Calculated properties

PET-OMAD-S (machine-learned potential) predicts that a neutral In vacancy in Mg6InAl (space group P4/mmm) (32-atom cell, from the pure elements) has an E_f of 1.21 eV. r2SCAN+rVV10 predicts that S substituting for N in BZrN2Cl (space group I-4m2) (1 in 10) (remark: doubtful: a missing or small moment may come from starting with too little spin, or none) has a theoretical widest band gap in the vicinity of the Fermi level of 2.882 eV. SCAN gives Cu2MnSiS4 (space group I-42m) a largest local spin magnetic moment μ_spin of 4.371 μ_B. In experiments on Cu2MnSiS4 (Pmn21), the ordered moment is 4.1 μB (for Mn, give or take 0.1, at 2 K, by neutron diffraction, on a powder). r2SCAN+rVV10 predicts that Pb substituting for In in LiInSi2O6 (space group C2/c) (1 in 4) has an energy of substitution of 3.11 eV. r2SCAN gives Sn3ZnO4 (space group Amm2) a hole effective mass mh* harmonically averaged over directions of 0.788 m0. LDA predicts that a NiCu2Al(11-20) slab (space group R3m) (t_film = 5.2 Å) (remark: doubtful: it includes the strain energy of another functional's geometry) has a γ_surf of 2.11 J/m^2. TM predicts that Ba_Y in A-type Y2O3 (space group P-3m1) (site fraction 1/18) has a net spin magnetisation per cell of 0.925 μ_B and a largest local spin magnetic moment μ_spin of 0.112 μ_B. r2SCAN predicts that In5GaP6 (space group Pm) has an average volume per atom of 24.8 Å3/atom.